GGA-PBEsol gives lime (CaO) a volume of 14 A^3/atom. Measurements on CaO (Fm-3m) find a volume of 13.94 Å³/atom (298 K, diffraction).
r2SCAN meta-GGA predicts that Ga2AlNP2 (I-4m2) (ε_biax = -3.6% in the (001) plane) has a volume of 16 A^3/atom.
HSE06 hybrid DFT gives NiAs-type IrSn (ε_biax = +1.5% in the (11-20) plane) a volume of 19 A^3/atom. Measurements on unstrained IrSn (P63/mmc) find a volume of 19.05 Å³/atom (diffraction).
GGA-PBEsol gives Ti2GaN (R-3m) a volume of 13 A^3/atom.
HSE06 hybrid DFT gives KSnH (Ama2) (ε_biax = -2% in the (001) plane) a volume of 28 A^3/atom.
GGA-PBEsol gives ordered Mg0.4Cd0.6Se0.6Te0.4 (R3m) (-1.2% axial strain in the [0001] direction) a volume of 30 A^3/atom.
SCAN gives HfTaSi (P4/nmm) a volume of 17 A^3/atom.
GGA-PBEsol gives Mn (manganese metal) (R-3m) (ε_biax = +2% in the (0001) plane) a volume of 11 A^3/atom. In the lab, unstrained Mn (I-43m) shows a volume of 12.21 Å³/atom (298 K, diffraction).
r2SCAN+rVV10 predicts that TaRh2Al (P4/mmm) has a volume of 14 A^3/atom.
LAK predicts that NiPdIn4 (P4/mmm) has a volume of 22 A^3/atom.
GFN1-xTB (tight binding) predicts that TiSe2 (titanium diselenide) (P21/c) has a volume of 20 A^3/atom. Experiment gives TiSe2 (P-3m1) a volume of 21.80 Å³/atom (diffraction).
MACE-MPA-0 (machine-learned potential) predicts that BaPdO3 (P63/mmc) has a volume of 15 A^3/atom.
r2SCAN+D3(BJ)+SOC gives ordered Mg0.875Zn0.125 (Fm-3m) a volume of 21 A^3/atom.
PET-OMat-S (machine-learned potential) predicts that TaFeCoSi (F-43m) has a volume of 13 A^3/atom.
AM05 gives ordered Ba0.5Ca0.5ZnGe (P-3m1) a volume of 24 A^3/atom.
vdW-DF2 gives Ba2N2H (C2/c) (ε_biax = +2% in the (001) plane) a volume of 23 A^3/atom.
PET-OMAD-S+D3(BJ) (machine-learned potential) predicts that Cu2GaAlS4 (I-4) has a volume of 18 A^3/atom.
SevenNet-l3i5 (machine-learned potential) predicts that Au2Ni4In2BC (I4/mmm) has a volume of 14 A^3/atom.
r2SCAN meta-GGA predicts that WRu (Pmma) has a volume of 15 A^3/atom.
MS2 predicts that MgHfGa2 (P4/mmm) has a volume of 17 A^3/atom.
MS1 predicts that ordered Cd0.2Hg0.6Zn0.2S (R3m) has a volume of 25 A^3/atom.
MACE-MPA-0 (machine-learned potential) gives Mn2FeAl3 (P4/mmm) a volume of 13 A^3/atom.
r2SCAN meta-GGA predicts that Ca3GeN3 (R-3) has a volume of 16 A^3/atom.
r2SCAN meta-GGA predicts that Ti2WNi (Fm-3m) has a volume of 15 A^3/atom.